DFT (r2SCAN) gives lead scandium tantalum oxide [P4/mmm, no. 123] (at 8 GPa) a unit-cell edge length a of 4.004 Å, a lattice parameter c of 8.070 Å, a mass density of 9.452 g cm⁻³, an average nearest-neighbor distance of 2.120 Å, a smallest first-neighbour distance of lead of 2.678 Å and a longest Pb bond length in the first coordination shell of 3.016 Å.

DFT-PBEsol predicts that GaAlPSb [P3m1] (+3% biaxial strain in the (0001) plane) has a unit-cell edge length a of 4.205 Å, a lattice parameter c of 6.682 Å, a mass density of 4.049 g cm⁻³, an average nearest-neighbor distance of 2.473 Å, a smallest first-neighbour distance of phosphorus of 2.377 Å and a longest P bond length in the first coordination shell of 2.519 Å.

DFT-PBEsol predicts that iron monoboride [Pnma, no. 62] (uniaxial [001] strain of +0.5%) has a unit-cell edge length a of 5.309 Å, a cell length b of 2.935 Å, a lattice parameter c of 3.978 Å, a mass density of 7.144 g cm⁻³, an average nearest-neighbor distance of 1.954 Å and a smallest first-neighbour distance of iron of 2.116 Å. Experimentally, FeB (Pnma) has a = 5.493 Å (polycrystal, XRD, on the paper's own axes). Experimentally, unstrained FeB (Pnma) has a density of 6.75 g/cm³.

DFT-PBEsol predicts that PdAu [R-3m, no. 166] has a unit-cell edge length a of 2.832 Å, a lattice parameter c of 13.76 Å, a mass density of 15.81 g cm⁻³, an average nearest-neighbor distance of 2.817 Å, a smallest first-neighbour distance of gold of 2.817 Å and a longest Au bond length in the first coordination shell of 2.832 Å.

PBE+D3(BJ) predicts that HfPtS4 [P2/m] (+2% uniaxial strain along [100]) has a unit-cell edge length a of 5.745 Å, a cell length b of 3.583 Å, a lattice parameter c of 5.848 Å, a mass density of 6.926 g cm⁻³, an average nearest-neighbor distance of 2.442 Å and a smallest first-neighbour distance of platinum of 2.416 Å.

DFT-PBEsol predicts that InAlN2 [P3m1] (-1.5% uniaxial strain along [0001]) has a unit-cell edge length a of 3.321 Å, a lattice parameter c of 5.367 Å, a mass density of 5.502 g cm⁻³, an average nearest-neighbor distance of 1.947 Å, a smallest first-neighbour distance of nitrogen of 1.856 Å and a longest N bond length in the first coordination shell of 2.163 Å.

DFT (r2SCAN) gives TaVCN [Pmm2, no. 25] (uniaxial [100] strain of +0.75%) a unit-cell edge length a of 2.788 Å, a cell length b of 2.906 Å, a lattice parameter c of 9.949 Å, a mass density of 10.63 g cm⁻³, an average nearest-neighbor distance of 2.153 Å and a smallest first-neighbour distance of tantalum of 2.186 Å.

DFT (r2SCAN) gives Mg2Cu [P6_222, no. 180] (uniaxial [1-100] strain of -1%) a unit-cell edge length a of 5.186 Å, a lattice parameter c of 13.52 Å, a mass density of 3.526 g cm⁻³, an average nearest-neighbor distance of 2.667 Å, a smallest first-neighbour distance of copper of 2.593 Å and a longest Cu bond length in the first coordination shell of 2.721 Å.